crystal; symmetry; case; theory; remark; volume [Å³ per atom]; lab value
TaPd5; Cmmm; +1.6% biaxial strain in the (010) plane; r2SCAN+D3(BJ)+SOC; -; 15.1; -
orthorhombic ordered Mg0.75Zn0.25O; Cmmm, orthorhombic; biaxial ε∥ = +3.6%, (001) plane; DFT (r2SCAN); -; 9.9; -
CdSb-type ZnAs; -; -2.4% uniaxial deformation along [010]; PET-MAD-S 1.6 (machine-learned potential); -; 19.2; unstrained ZnAs (Pbca): volume 19.46 Å³/atom (100 K, diffraction)
monoclinic Zr3TaSi4; Pm, monoclinic; -; DFT (r2SCAN); -; 16.9; -
orthorhombic ZrHfTiO; Immm, orthorhombic; -; hybrid DFT (HSE06); -; 16.0; -
trigonal In3P2As; P3m1, trigonal; -; DFT (r2SCAN); -; 26.6; -
rhombohedral Bi3SbSe2Te4; R3m, rhombohedral; +1.5% uniaxial deformation along [1-100]; rVV10; -; 33.6; -
orthorhombic LiO2Cl; Cmcm, orthorhombic; under 1 GPa; r2SCAN+D3(BJ); -; 13.0; LiO2Cl (P42/ncm) at ambient pressure: volume 14.35 Å³/atom (293 K, diffraction)
tetragonal NiZnSi; P42/mmc, tetragonal; -; AM05; -; 13.7; -
rhombohedral ErScO2; R-3m, rhombohedral; -; PET-OMat-S (machine-learned potential); -; 16.5; -
Ti2V3C4; C2/m; -; PET-OMAD-S (machine-learned potential); -; 10.1; -
tetragonal CoAu3; P4/mmm, tetragonal; -; hybrid DFT (HSE06); not the ground state; 16.5; -
tetragonal AgAlSiSe4; I-4, tetragonal; -; SCAN; -; 25.2; -
monoclinic Cu2ZnIn2Se5; Cm, monoclinic; -; optPBE-vdW; -; 25.5; -
In3GaP4; P-4m2; -; DFT (LDA); -; 23.5; -
tetragonal MgCdPt2In2; P-4m2, tetragonal; biaxial ε∥ = -1%, (001) plane; DFT (r2SCAN); -; 21.2; -
tetragonal Nb2Pd; I4/mcm, tetragonal; -; optPBE-vdW; -; 17.7; -
La7GaO12; P1; -; SevenNet-l3i5 (machine-learned potential); -; 16.4; -
rhombohedral Be2Zn2Se3Te; R3m, rhombohedral; -; r2SCAN+rVV10; -; 21.1; -
orthorhombic Al; Cmcm, orthorhombic; -; DFT (PBEsol); -; 17.3; Al (Fm-3m): volume 16.41 Å³/atom (diffraction)
tetragonal TiCoSi; P4/nmm, tetragonal; -; SevenNet-0 (machine-learned potential); doubtful: it relaxed to a cell whose proportions differ from the given one's by over 8%; 13.2; -
rhombohedral CaAl2As2; R-3m, rhombohedral; -; DFT (PBEsol); -; 22.9; -
rhombohedral TaNbMo3; R3m, rhombohedral; -; OFR2; -; 16.3; -
tetragonal KRb2TeF; P4/mmm, tetragonal; -; DFT (PBEsol); -; 31.4; -
LiTiNO; P-6m2; -; DFT (PBEsol); -; 9.9; -
orthorhombic TaVAl; Imma, orthorhombic; -; DFT (r2SCAN); -; 15.4; -
monoclinic InGa3AsSb3; Cm, monoclinic; -; r2SCAN+SOC; -; 23.4; -
cubic TaNi2In; Fm-3m, cubic; -; DFT (LDA); -; 13.8; -
hexagonal Nb2Si; P63/mmc, hexagonal; -; DFT (LDA); -; 15.5; -
Sc2In2S; R-3m; -; r2SCAN+SOC; -; 22.6; -
monoclinic As2Se3; P21/c; +0.75% biaxial strain in the (010) plane; r2SCAN+D3(BJ); -; 26.5; unstrained As2Se3 (P21/c): volume 25.62 Å³/atom (diffraction)
orthorhombic PtAu; Pmmn, orthorhombic; -; SG4; -; 15.9; -